Calculated properties

GaSiGe2 (P-1) by LDA -> relative energy vs. P2 ordering -8.382 meV atom⁻¹
cobalt blue (CoAl₂O₄), +3.6% biaxial strain parallel to (001) by PBE -> theoretical Eg 1.24 eV; vs lab value: CoAl2O4 (Fd-3m): band gap 3.9 eV (powder, nanostructure, diffuse reflectance)
Ag₅Sb₂Ni₃O₁₀ (P1̄) by PBE+U -> E_f -1.03 eV/atom
GaAl3AsSb3 (Cm), +2% biaxial strain in the (100) plane by PET-OMAD-S (machine-learned potential) -> total energy per atom referenced to zero strain 7.631 meV atom⁻¹, average in-plane stress (tensile positive) 2.176 GPa
Ti-Ta-W compound TiTaW₂ (Pmmm) by LAK -> electronic density of states near the Fermi level (within about 0.2 eV) 1.080 states/eV per atom, mean Fermi speed 4.959 10⁵ m/s
CsAuTe (Pmma), -3.6% biaxial strain in the (001) plane, other dimensions held by PET-OMat-S+D3(BJ) (machine-learned potential) -> total energy per atom referenced to zero strain 10.30 meV atom⁻¹, average in-plane stress (tensile positive) -1.303 GPa
NaZnO4 (P2/m), +1.5% uniaxial strain along [010] by PBEsol -> longest Zn–X distance (X = first-shell neighbor) 2.099 Å, strain averaged over the two transverse directions -0.455 %
Hg₅S₂Se₂Te (R3m) by PBEsol -> ρ_calc 7.839 g/cm^3, average nearest-neighbour interatomic distance 2.619 Å, length of lattice vector a 4.322 Å, unit-cell parameter c 53.13 Å, average Hg-site bond length (4 nearest neighbors) 2.653 Å
W₂SSe₃ (P3̄m1) by PET-OMat-S+D3(BJ) (machine-learned potential) -> relative energy vs. P3m1 ordering 1.255 meV atom⁻¹
Cd₂ZnCl₆ (cadmium zinc chloride) (P3̄m1) by LDA -> E_f -1.26 eV/atom
GeSb2STe3, sheet by GLLB-SC (remark: doubtful: the k-points may have missed a band edge, or a crossing of bands) -> hole effective mass mh* harmonically averaged over directions 0.270 m_e
Co-Ag compound CoAg (Fdd2) by PBE -> ρ_calc 9.571 g/cm^3, average nearest-neighbour interatomic distance 2.525 Å, length of lattice vector a 8.944 Å, b lattice parameter 9.471 Å, unit-cell parameter c 5.466 Å
Mo-Fe-Ga compound MoFeGa (I4mm), uniaxially strained by +2.4% along [001] by SevenNet-0 (machine-learned potential) (remark: doubtful: it relaxed to a cell whose proportions differ from the given one's by over 8%) -> total energy per atom referenced to zero strain 1.741 meV atom⁻¹, tension-positive uniaxial stress 1.731 GPa
Mg-Y-Au-Pb compound MgYAuPb (F4̄3m), +1% biaxial strain parallel to (001) by AM05 (remark: doubtful) -> total energy per atom referenced to zero strain 0.034 meV atom⁻¹
GeSiO₃ (Pm3̄m) by MACE-MPA-0 (machine-learned potential) -> average volume per atom 9.5 Å3/atom
WMoSe₂Te₂ (P6̄m2), uniaxially strained by +2.25% along [11̄00] by optB88-vdW -> electron effective mass 0.49 m_e